Simulation summary

- NaCsGeH6 (space group F-43m): DFT-PBEsol crystal density 2.841 g/cm³, mean nearest-neighbor separation 1.916 angstrom, cell parameter a 8.186 angstrom, mean distance between the H site and its first-shell neighbors 1.706 angstrom
- Sr2PbRuO6 (space group P4/mmm): DFT-PBEsol crystal density 6.966 g/cm³, mean nearest-neighbor separation 2.166 angstrom, cell parameter a 5.825 angstrom, cell parameter along the c axis 4.071 angstrom, mean distance d_avg of the 6 nearest atoms from the Pb site 2.123 angstrom
- In2AlSb3 (space group I-4m2): DFT (LDA) crystal density 5.475 g/cm³, mean nearest-neighbor separation 2.714 angstrom, cell parameter a 4.464 angstrom, cell parameter along the c axis 18.93 angstrom, mean distance d_avg of the 4 nearest atoms from the Al site 2.662 angstrom
- ordered MoSe0.5Te1.5 (space group P-6m2), ordering with P3m1 symmetry, 15% of pairs unlike: rev-vdW-DF2 crystal density 7.455 g/cm³, mean nearest-neighbor separation 2.691 angstrom, cell parameter a 3.484 angstrom, cell parameter along the c axis 27.70 angstrom
- CaMgAsCl (space group Pmm2): DFT-PBE crystal density 2.926 g/cm³, mean nearest-neighbor separation 2.663 angstrom, cell parameter a 4.308 angstrom, lattice constant b 5.287 angstrom, cell parameter along the c axis 4.355 angstrom, mean distance d_avg of the 4 nearest atoms from the Cl site 2.662 angstrom
- Y2AlAs3 (space group P-6m2): DFT-PBEsol crystal density 5.299 g/cm³, mean nearest-neighbor separation 2.798 angstrom, cell parameter a 3.923 angstrom, cell parameter along the c axis 10.10 angstrom, mean distance d_avg of the 6 nearest atoms from the Al site 2.730 angstrom
- α-quartz-type carbon dioxide: DFT-r2SCAN crystal density 3.402 g/cm³, mean nearest-neighbor separation 1.394 angstrom, cell parameter a 4.026 angstrom, cell parameter along the c axis 4.592 angstrom, minimum distance from C to any other atom 1.394 angstrom [expt.: CO2 (solid, Pa-3): density 1530 kg/m³ (194 K)]
- WSeTe (space group P-3m1), ordering with P-3m1 symmetry, 14% of pairs unlike: rev-vdW-DF2 crystal density 9.417 g/cm³, mean nearest-neighbor separation 2.616 angstrom, cell parameter a 3.418 angstrom, cell parameter along the c axis 27.22 angstrom
- dirhodium phosphide (Rh2P) (space group Fm-3m): DFT-r2SCAN crystal density 9.408 g/cm³, mean nearest-neighbor separation 2.385 angstrom, cell parameter a 5.509 angstrom, mean distance d_avg of the 8 nearest atoms from the P site 2.385 angstrom [expt.: density 9.13 g/cm³ (cubic), a = 5.505 Å (diffraction)]
- NaBiSe2 (space group R-3m): DFT-PBEsol crystal density 6.133 g/cm³, mean nearest-neighbor separation 2.958 angstrom, cell parameter a 4.168 angstrom, cell parameter along the c axis 21.06 angstrom, mean distance d_avg of the 6 nearest atoms from the Bi site 2.937 angstrom [expt.: NaBiSe2 (NaCl type, disordered cations, Fm-3m): density 6.4 g/cm³ (powder, pycnometer)]
- alpha-divanadium pentoxide (space group Pmmn): DFT-r2SCAN crystal density 3.385 g/cm³, mean nearest-neighbor separation 1.687 angstrom, cell parameter a 3.541 angstrom, lattice constant b 11.52 angstrom, cell parameter along the c axis 4.374 angstrom, mean distance d_avg of the 6 nearest atoms from the V site 1.986 angstrom [expt.: density 3.36 g/cm³ (shcherbinaite, synthetic), a = 3.571, b = 11.544, c = 4.383 Å (diffraction, on the paper's own axes)]
- ordered PbS0.5Se0.5 (space group R-3m): DFT-PBEsol crystal density 8.091 g/cm³, mean nearest-neighbor separation 2.979 angstrom, cell parameter a 4.241 angstrom, cell parameter along the c axis 20.77 angstrom, mean distance d_avg of the 6 nearest atoms from the Pb site 2.999 angstrom
- HfNbW2Si4 (space group Pmm2): DFT-r2SCAN crystal density 9.870 g/cm³, mean nearest-neighbor separation 2.574 angstrom, cell parameter a 3.081 angstrom, lattice constant b 7.729 angstrom, cell parameter along the c axis 5.309 angstrom, mean distance d_avg of the 12 nearest atoms from the Nb site 2.883 angstrom
- In2NSb (space group R3m): DFT-PBEsol crystal density 6.929 g/cm³, mean nearest-neighbor separation 2.475 angstrom, cell parameter a 3.421 angstrom, cell parameter along the c axis 51.85 angstrom, mean distance d_avg of the 4 nearest atoms from the N site 2.141 angstrom
- Ga2InN3 (space group P-3m1): DFT-PBE crystal density 7.561 g/cm³, mean nearest-neighbor separation 2.187 angstrom, cell parameter a 3.125 angstrom, cell parameter along the c axis 7.692 angstrom, mean distance d_avg of the 6 nearest atoms from the Ga site 2.169 angstrom
- HfTiCN (space group R3m): DFT-r2SCAN crystal density 9.560 g/cm³, mean nearest-neighbor separation 2.202 angstrom, cell parameter a 3.144 angstrom, cell parameter along the c axis 15.36 angstrom, mean distance d_avg of the 6 nearest atoms from the Ti site 2.194 angstrom
- B2NAs (space group P-4m2): DFT-PBE crystal density 4.744 g/cm³, mean nearest-neighbor separation 1.788 angstrom, cell parameter a 2.998 angstrom, cell parameter along the c axis 4.306 angstrom, mean distance d_avg of the 4 nearest atoms from the As site 1.990 angstrom
- Al4As3N (space group P-43m): DFT-PBEsol crystal density 3.813 g/cm³, mean nearest-neighbor separation 2.161 angstrom, cell parameter a 5.325 angstrom, mean distance between the Al site and its first-shell neighbors 2.003 angstrom
- La2FeAlO6 (space group I4/m): DFT-PBEsol crystal density 7.035 g/cm³, mean nearest-neighbor separation 2.013 angstrom, cell parameter a 5.321 angstrom, cell parameter along the c axis 7.614 angstrom, mean distance d_avg of the 6 nearest atoms from the Fe site 1.913 angstrom
- YPdIn (space group F-43m): DFT-PBE crystal density 6.892 g/cm³, mean nearest-neighbor separation 2.895 angstrom, cell parameter a 6.686 angstrom, mean distance d_avg of the 4 nearest atoms from the In site 2.895 angstrom
- InGaS2 (space group I4/mcm), started as P4/ncc: rev-vdW-DF2 crystal density 4.474 g/cm³, mean nearest-neighbor separation 2.469 angstrom, cell parameter a 7.870 angstrom, cell parameter along the c axis 5.961 angstrom, minimum distance from Ga to any other atom 2.304 angstrom
- Li6CSe (space group R-3m): DFT-PBEsol crystal density 2.384 g/cm³, mean nearest-neighbor separation 2.183 angstrom, cell parameter a 4.010 angstrom, cell parameter along the c axis 19.90 angstrom, mean distance between the Li site and its first-shell neighbors 2.331 angstrom
- CoFePtNi (space group Pmmm): DFT-PBE crystal density 12.29 g/cm³, mean nearest-neighbor separation 2.580 angstrom, cell parameter a 3.640 angstrom, lattice constant b 3.656 angstrom, cell parameter along the c axis 3.741 angstrom, mean distance d_avg of the 12 nearest atoms from the Co site 2.602 angstrom
- β-tritin tetranitride: DFT-PBE crystal density 5.698 g/cm³, mean nearest-neighbor separation 2.051 angstrom, cell parameter a 8.939 angstrom, cell parameter along the c axis 3.471 angstrom, minimum distance from Sn to any other atom 2.048 angstrom [expt.: Sn3N4 (γ, spinel, Fd-3m): density 7.42 g/cm³]
- PdCuSnBi (space group P3m1): DFT-r2SCAN crystal density 9.950 g/cm³, mean nearest-neighbor separation 2.687 angstrom, cell parameter a 4.227 angstrom, cell parameter along the c axis 5.366 angstrom, mean distance d_avg of the 8 nearest atoms from the Pd site 2.768 angstrom
- AsGaSe2Te (space group R3m): PBE+D3(BJ) crystal density 6.138 g/cm³, mean nearest-neighbor separation 2.671 angstrom, cell parameter a 3.821 angstrom, cell parameter along the c axis 27.61 angstrom, mean distance d_avg of the 6 nearest atoms from the As site 2.793 angstrom
- LiCuI2 (space group P4/mmm): DFT-PBE crystal density 5.388 g/cm³, mean nearest-neighbor separation 2.916 angstrom, cell parameter a 4.123 angstrom, cell parameter along the c axis 5.878 angstrom, mean distance d_avg of the 6 nearest atoms from the I site 2.924 angstrom
- Ca2CdSb (space group Amm2): DFT-PBEsol crystal density 4.520 g/cm³, mean nearest-neighbor separation 3.089 angstrom, cell parameter a 4.493 angstrom, lattice constant b 4.440 angstrom, cell parameter along the c axis 11.58 angstrom, mean distance d_avg of the 9 nearest atoms from the Cd site 3.204 angstrom
- Ni2GeO4 (space group Fd-3m), -1.6% biaxial strain in the (001) plane: DFT-PBEsol crystal density 6.219 g/cm³, mean nearest-neighbor separation 1.854 angstrom, shortest Ge–neighbor distance in the first coordination shell 1.790 angstrom, d_max from Ge to its first coordination shell 1.790 angstrom, relative change in the (001) interplanar spacing 1.655 %
- Cu2Zn3O5 (space group R3m): DFT-PBEsol crystal density 5.806 g/cm³, mean nearest-neighbor separation 1.951 angstrom, cell parameter a 3.202 angstrom, cell parameter along the c axis 38.97 angstrom, mean distance d_avg of the 4 nearest atoms from the Cu site 1.944 angstrom
- scandium orthotantalate (ScTaO4) (space group P-4m2): DFT-PBEsol crystal density 7.725 g/cm³, mean nearest-neighbor separation 2.010 angstrom, cell parameter a 3.480 angstrom, cell parameter along the c axis 5.145 angstrom, mean distance d_avg of the 4 nearest atoms from the Sc site 2.047 angstrom
- PtNi4Si5 (space group P4/mmm): DFT-PBEsol crystal density 8.097 g/cm³, mean nearest-neighbor separation 2.456 angstrom, cell parameter a 2.826 angstrom, cell parameter along the c axis 14.65 angstrom, mean distance between the Si site and its first-shell neighbors 2.549 angstrom